Comparing methods with experiment: lattice constant a

Na3PS4 (P-421c): calculated: LDA 6.762 Å | experiment: 6.952 Å (tetragonal, diffraction)
Heusler LiIrGa2: calculated: PBEsol 6.016 Å; r2SCAN 6.03 Å; PBE 6.102 Å | experiment: 6.032 Å (295 K, powder X-ray diffraction)
Ba5V5O14 (P-3m1): calculated: PBE+U 5.881 Å; r2SCAN 5.772 Å | experiment: 5.78 Å (powder, Guinier XRD)
soda niter (NaNO3): calculated: HSE06 5.099 Å; PBEsol 5.113 Å; r2SCAN 5.066 Å | experiment: 5.071 Å (calcite type (NaNO3 structure), hexagonal cell, 296 K); 5.07 Å (calcite type, single crystal, Laue X-ray diffraction); 5.07 Å (soda niter (calcite type), 298 K, X-ray diffraction)
Ti2Fe (Fd-3m): calculated: PBEsol 11.07 Å | experiment: 11.33 Å; 11.305 Å (cubic); 11.31 Å (E9_2)
tetragonal Mn2As: calculated: PBE 3.609 Å | experiment: 3.78 Å (Cu2Sb type); 3.77 Å (C38 type); 3.76 Å (Cu2Sb type)
B2 CoAl (Pm-3m): calculated: PBE0 2.873 Å; HSE06 2.877 Å; r2SCAN 2.822 Å | experiment: 2.86 Å; 2.862 Å (CsCl type)
Hf6Fe16Si7 (Fm-3m): calculated: PBE 11.38 Å | experiment: 11.48 Å (Mg6Cu16Si7 type, X-ray powder diffraction)
cubic Laves phase EuRh2: calculated: PBEsol 7.507 Å | experiment: 7.522 Å (diffraction)
URuAl (P-62m): calculated: PBEsol 6.638 Å | experiment: 6.92 Å; 6.895 Å
cuprite-structure Ag2O: calculated: LDA 4.639 Å | experiment: 4.734 Å (cuprite type); 4.726 Å (cubic C3)
hexagonal P4O10 (R3c): calculated: r2SCAN 10.61 Å; PBE0 11.31 Å; LDA 9.932 Å | experiment: 10.229 Å (diffraction)